r2SCAN+rVV10 run on tetragonal Mg₂Sn₇Te₁₀ (P4/mmm) finished: volume = 31.1 Å³/atom
DFT-r2SCAN run on rhombohedral NaBiHf₂O₆ (R3) finished: volume = 13.4 Å³/atom
DFT-HSE06 run on monoclinic TiAs₂O₅ (P2₁) finished: volume = 19.6 Å³/atom
DFT-HSE06 run on cubic Zn₂Ge₃O₈ (P4₃32) finished: volume = 10.7 Å³/atom; vs expt.: volume = 10.65 Å³/atom (diffraction)
DFT-r2SCAN run on triclinic Mg₁₁CdSb₆N₁₈ (P1) finished: volume = 13.7 Å³/atom
DFT-r2SCAN run on monoclinic BaSrPt₂O₆ (P2₁/c) finished: volume = 14.8 Å³/atom
DFT-r2SCAN run on orthorhombic LaYRu₄Si₄ (Cmmm) finished: volume = 17.2 Å³/atom
DFT-r2SCAN run on trigonal CsSrHf₆N₉ (P312) finished: volume = 14.9 Å³/atom
DFT-r2SCAN run on triclinic Mg₂₁Ta₁₀N₃₀ (P-1) finished: volume = 10.6 Å³/atom
r2SCAN+rVV10 run on orthorhombic SrCu₂TiS₄ (Ama2) finished: volume = 20.8 Å³/atom
DFT-r2SCAN run on orthorhombic Zn₂Ga₂O₅ (Cmcm) finished: volume = 11.1 Å³/atom
HSE06+D3 run on trigonal Cd₂OF₂ (P-3m1) finished: volume = 13.0 Å³/atom
HSEsol run on triclinic Mg₁₃Cd₇Zn₁₄SnSe₃₅ (P1) finished: volume = 25.0 Å³/atom
DFT-r2SCAN run on hexagonal Al₂SiB₂ (P6₃mc) finished: volume = 12.6 Å³/atom
DFT-HSE06 run on rhombohedral ordered SnSe₀.₇₅S₀.₂₅ (R3m) finished: volume = 28.4 Å³/atom
HSE06+D3 run on rhombohedral Pd₄PtCu₄Zn (R3m) finished: volume = 12.8 Å³/atom
r2SCAN+rVV10 run on AgCd (Pm-3m) finished: volume = 18.3 Å³/atom; vs expt.: volume = 18.46 Å³/atom (diffraction)
DFT-r2SCAN run on monoclinic VSiO₃ (C2/c) finished: volume = 10.4 Å³/atom
r2SCAN+rVV10 run on TlInS₂-III finished: volume = 23.7 Å³/atom; vs expt.: volume = 23.63 Å³/atom (diffraction)
r2SCAN+rVV10 run on BaSrCrTaO6 (F-43m) finished: volume = 12.6 Å³/atom
r2SCAN+rVV10 run on rhombohedral TlGeCl₃ (R3m) finished: volume = 29.8 Å³/atom
r2SCAN+rVV10 run on tetragonal Cs₅Ga₂Al₃Te₁₀ (I4/mcm) finished: volume = 36.5 Å³/atom
DFT-HSE06 run on PbIn15O24 (R-3) finished: volume = 13.2 Å³/atom
r2SCAN+rVV10 run on orthorhombic Rb₂LaThO₃N (Pbcm) finished: volume = 19.7 Å³/atom
DFT-r2SCAN run on trigonal MgCr₉Te₁₀ (P-3m1) finished: volume = 24.0 Å³/atom
DFT-r2SCAN run on Pt5InSi (P4/mmm) finished: volume = 15.9 Å³/atom
DFT-r2SCAN run on triclinic Be₂Sn₃Se₃S₃Cl₄ (P-1) finished: volume = 30.0 Å³/atom
DFT-PBEsol run on BaBiO3 (Pnma) finished: volume = 17.0 Å³/atom; vs expt.: BaBiO3 (C2/m): volume = 16.51 Å³/atom (diffraction)
DFT-r2SCAN run on Zr5Si3C (P63/mcm) finished: volume = 17.3 Å³/atom
r2SCAN+rVV10 run on trigonal LiThSnP₃ (P-3m1) finished: volume = 24.5 Å³/atom
DFT-r2SCAN run on cubic ZrTaOs₂ (Fm-3m) finished: volume = 16.6 Å³/atom
r2SCAN+rVV10 run on TlGd4Al3Ta2O16 (P21/c) finished: volume = 12.0 Å³/atom